Computed values

cadmium manganese telluride (Cd3MnTe4) (space group Pmm2, orthorhombic)
functional: HSE06 hybrid DFT
calculated energy band gap: 1.88 eV

chromium manganese arsenide (CrMnAs2) (space group Pnnm, orthorhombic)
functional: DFT (PBEsol)
density of states N(E) averaged over approximately E_F ± 0.2 eV: 0.637 states/eV per atom
DOS spin polarization near E_F: -4.33 %
maximum local spin moment: 2.485 μ_B

Sr6N2BiP (space group Fm-3m, cubic)
functional: PET-OMAD-S (machine-learned potential)
polycrystalline longitudinal elastic wave velocity v_l: 4.500 km/s
transverse elastic wave velocity in the polycrystal: 2.946 km/s
elastic-constant Debye temperature T_D: 323.0 K

ordered WSe0.25Te1.75 (space group Pm, monoclinic), +4.5% biaxial strain in the (001) plane
functional: r2SCAN+D3(BJ)
longest center-to-vertex distance in the W coordination polyhedron: 2.998 Å
out-of-plane strain normal to (001): -5.516 %

strontium tin oxide (SrSnO3) (space group P4/mbm, tetragonal)
functional: DFT (PBE)
average volume per atom: 14.1 A^3/atom
measured: SrSnO3 (Pnma): volume = 13.07 Å³/atom (diffraction)

ordered Y3Sc0.5Al0.5N4 (space group C2/m, monoclinic)
functional: WC
remark: doubtful: the gap is so narrow that the bands may be crossed or inverted
calculated smallest valence-to-conduction band gap at the same k-point: 0.463 eV

MgSnS2 (space group P4/nmm), at 6 GPa
functional: rVV10
average volume per atom: 21.6 A^3/atom

Ga2AlP2Sb (space group P3m1)
functional: RPBE
formation energy per atom: -0.32 eV atom⁻¹

beta-NaS (space group P6_3/mmc, hexagonal)
functional: HSE06@PBE
calculated energy band gap: 2.36 eV

MoAg intermetallic (space group Cmmm, orthorhombic), -0.8% biaxial strain in the (001) plane
functional: DFT-LDA
density of states N(E) averaged over approximately E_F ± 0.2 eV: 0.641 states/eV per atom
⟨v_F⟩: 5.835 10⁵ m/s
strain energy: 2.615 meV per atom
⟨σ_∥⟩ (tension positive): -3.348 GPa

lead mercury chloride (Pb2HgCl6) (space group I4/mmm, tetragonal)
functional: HSE06 hybrid DFT
calculated smallest valence-to-conduction band gap at the same k-point: 3.121 eV

CdI2 (space group R-3m)
functional: PBE+D3
average volume per atom: 36.9 A^3/atom
measured: CdI2 (P3m1): volume = 35.45 Å³/atom (diffraction)

Sc2Ge2Te5 (space group P-3m1, trigonal), +6.75% shear strain between [1-100] and [0001]
functional: rev-vdW-DF2
avg. NN distance r_NN: 2.907 Å
shortest Sc–neighbor distance in the first coordination shell: 2.838 Å
longest center-to-vertex distance in the Sc coordination polyhedron: 3.079 Å

Al2B3N4P (space group Imm2), +2.25% shear strain between [001] and [100]
functional: PBE+D3
m_e*: 0.52 mₑ

epsilon-FeSi (space group P2_13, cubic), +0.8% uniaxial strain along [111]
functional: r2SCAN meta-GGA
strain energy: 0.878 meV per atom
tension-positive uniaxial stress: 3.379 GPa

Ta2AsP (space group Imm2)
functional: rev-vdW-DF2
remark: doubtful: the average over energy may be far from the value at the Fermi level itself, and can even change the other way
density of states N(E) averaged over approximately E_F ± 0.2 eV: 0.139 states/eV per atom

Co2PdPtCu4 intermetallic (space group P4mm, tetragonal), on the lattice of Co2NiPtCu4
functional: DFT (PBE)
net magnetization: 0.48 Bohr magnetons per atom

titanium oxide (TiO2) (space group C222_1, orthorhombic)
functional: rigid-ion Morse (force field)
average volume per atom: 23.3 A^3/atom
measured: TiO2 (P42/mnm): volume = 10.41 Å³/atom (diffraction)

RuNiCu4Al6 (space group P2/m)
functional: SevenNet-0 (machine-learned potential)
formation energy per atom: -0.32 eV atom⁻¹

ordered Ga0.2In0.8P (space group Imm2, orthorhombic), at 0.5 GPa
functional: DFT (PBEsol)
m_e*: 0.06 mₑ

ordered InSbSe1.5Te1.5 (space group Imm2, orthorhombic), -1% uniaxial strain along [001]
functional: r2SCAN meta-GGA
a: 4.264 Å
lattice parameter b: 5.994 Å
length of lattice vector c: 22.21 Å
density ρ: 6.393 g/cm³
avg. NN distance r_NN: 2.909 Å
shortest Te–neighbor distance in the first coordination shell: 2.994 Å

TlSbHf2O6 (space group Amm2)
functional: MACE-MPA-0 (machine-learned potential)
average volume per atom: 14.6 A^3/atom

zinc-blende ZnTe, -3% uniaxial strain along [110]
functional: Stillinger-Weber (force field)
average volume per atom: 28.1 A^3/atom
measured: unstrained ZnTe (F-43m): volume = 28.22 Å³/atom (diffraction)

Sb2S3 (space group R-3m)
functional: PBE+D3(BJ)
bulk elastic modulus: 38 GPa
measured: Sb2S3 (Pnma): bulk modulus = 26.9 GPa (pressure-volume equation of state)

GeBi2Sb2Te7 (space group P3m1), +1% biaxial strain in the (0001) plane
functional: rev-vdW-DF2
strain energy: 1.283 meV per atom
⟨σ_∥⟩ (tension positive): 0.650 GPa

ordered WS0.75Se1.25 (space group P3m1, trigonal), -2% biaxial strain in the (0001) plane
functional: rev-vdW-DF2
m_e*: 0.46 mₑ

tungsten sulfide (WS2) (space group P6_3/mmc, hexagonal), -2% biaxial strain in the (0001) plane
functional: PBE+D3(BJ)
calculated smallest valence-to-conduction band gap at the same k-point: 2.135 eV
measured: WS2 (P63/mmc): smallest direct gap = 1.97 eV (roughly, as the A exciton's energy, at an unstated temperature, by spectroscopic ellipsometry, on exfoliated multilayer flakes)

titanium hafnium vanadium oxide (TiHf2VO8) (space group Pmmm, orthorhombic)
functional: DFT-LDA
density ρ: 7.378 g/cm³
avg. NN distance r_NN: 1.951 Å
a: 3.060 Å
lattice parameter b: 6.528 Å
length of lattice vector c: 6.577 Å
mean distance d_avg of the 6 nearest atoms from the V site: 1.936 Å

barium lead hafnium oxide (BaPbHf2O6) (space group P4/mmm, tetragonal), +2.25% shear strain between [110] and [001]
functional: DFT-LDA
remark: doubtful
hole conductivity effective mass (directional harmonic mean): 1.492 mₑ

PbSi5N8 (space group I-4, tetragonal)
functional: GFN1-xTB (tight binding)
remark: without LO-TO splitting
ω_max(Γ): 885 1/cm

B2 LuAu
functional: AM05
bulk elastic modulus: 115 GPa

GaAlNAs (space group Pmm2, orthorhombic)
functional: DFT (PBE)
bulk elastic modulus: 99 GPa